DFT-PBEsol predicts that Sc3ZnGa2 (space group No. 123) has an elastic stiffness constant C33 of 109.7 GPa, an elastic stiffness constant C44 of 79.74 GPa, a polycrystalline Poisson's ratio ν (Hill average) of 0.270, a polycrystalline P-wave velocity of 5.314 km s⁻¹, a transverse elastic wave velocity in the polycrystal of 2.983 km s⁻¹ and a Debye temperature derived from elastic moduli of 376.8 K.

DFT-PBEsol predicts that rock-salt SnSe (space group Fm-3m) has a cell volume per atom of 26.4 A^3/atom. As measured, it has a volume of 27.27 Å³/atom (diffraction).

optB88-vdW gives AgGaP2Se4S2 (space group No. 5) a cell volume per atom of 23.6 A^3/atom.

DFT-r2SCAN predicts that KHF (space group C2/m) has a lowest optical phonon frequency at Γ (imaginary shown as negative) of 68.65 cm⁻¹, an average electronic part of the relative permittivity of 1.784 and a directionally averaged long-wavelength refractive index of 1.336.

rSCAN gives CaZn2In (space group No. 225) (remark: doubtful) a Fermi velocity averaged over the Fermi surface of 10.74 10⁵ m/s.

DFT-r2SCAN predicts that Ni3Cu2Pt (space group No. 12) has a near-Fermi-level density of states (DOS, window half-width ≈ 0.4 eV) of 0.931 states/eV per atom, a spin polarization near EF of -62.40 %, a highest Gamma-point phonon wavenumber of the calculated cell of 269.4 cm⁻¹, a largest atomic spin magnetic moment of 0.715 μB and an E_mix (ref. NiPt and NiCu, both R-3m) of -7.912 meV/atom.

DFT-PBEsol predicts that Hf2Ti2GeSi (space group No. 99) has a cell volume per atom of 17.0 A^3/atom.

DFT-r2SCAN predicts that CdZnSSe (space group No. 25) has a cell volume per atom of 23.9 A^3/atom.

DFT-HSE06 gives CaMg3C4N8 (space group No. 166) (remark: doubtful: it includes the strain energy of another functional's geometry) an E_mix (ref. MgCN2 and CaCN2, both R-3m) of 25.02 meV/atom.

DFT-HSE06 predicts that BaGa2SiSe6 (space group No. 1) has a calculated E_gap of 3.18 eV. When BaGa2SiSe6 (trigonal, R3) is measured, the band gap is 2.88 eV.

DFT-r2SCAN predicts that EuGe2-type BaSi2 ((11-20) in-plane biaxial strain of -2.25%) (remark: doubtful: two programs disagree under PBEsol) has a strain perpendicular to the (11-20) plane of 1.178 %.

rSCAN gives Cu3Zn (space group P-6m2) a near-Fermi-level density of states (DOS, window half-width ≈ 0.2 eV) of 0.290 states/eV per atom and a Fermi velocity averaged over the Fermi surface of 10.19 10⁵ m/s.

DFT-r2SCAN predicts that ScAlN2 (space group P-4m2) (+1% biaxial strain in the (110) plane) has a strain perpendicular to the (110) plane of -1.401 %.

PET-OMAD-S (machine-learned potential) gives RbNaAuBi (space group No. 40) a cell volume per atom of 32.6 A^3/atom.

RPA@r2SCAN gives ε-FeSi (space group No. 198) a formation energy from the elements of -0.36 eV per atom. In experiments on FeSi (P213), the formation enthalpy is -78.8 kJ/mol (298.15 K).

SG4 gives La2Rh4Zn5In (space group No. 65) a near-Fermi-level density of states (DOS, window half-width ≈ 0.4 eV) of 0.585 states/eV per atom.